Computed values

With DD-r²SCANH with spin-orbit coupling, we obtain for hexagonal thorium oxide difluoride (ThOF2) (P6_3/mmc) a calculated E_g of 8.29 eV.

Calculations on Tl2FeVF6 (Immm) with r²SCAN+U yield a calculated E_g of 1.46 eV.

Calculations on orthorhombic As2SO6 (P2_12_12) with HSE06 yield a calculated E_g of 5.79 eV.

Calculations on rhombohedral Lu3TlAs2S2 (R-3m) with rev-vdW-DF2 yield a calculated E_g of 0.06 eV.

Calculations on rhombohedral BaPb2TeO6 (R3) with r²SCANh yield a calculated E_g of 3.41 eV.

Calculations on rhombohedral ZnHf3P2N8 (R-3m) with HSE06 yield a calculated E_g of 0.00 eV.

Calculations on cubic KSrCeBiO6 (F-43m) with DD-r²SCANH with spin-orbit coupling yield a calculated E_g of 4.29 eV.

Calculations on BaPt(BO3)2 (R-3) with HSE06 yield a calculated E_g of 3.96 eV.

Calculations on TlAlSBr2 (P212121) with HSE06 yield a calculated E_g of 4.11 eV.

With HSE06, we obtain for trigonal BNO4 (P3_121) a calculated E_g of 7.97 eV.

Calculations on cubic V6RhGa (Pm-3) (without spin polarization) with PBE yield a calculated E_g of 0.00 eV.

With HSE06+D3, we obtain for tetragonal YBi2O4Cl (P4/mmm) a calculated E_g of 2.36 eV. As measured, it has an optical gap of 2.5 eV (from a Tauc plot that assumes an indirect gap, at an unstated temperature, by diffuse reflectance, on a powder).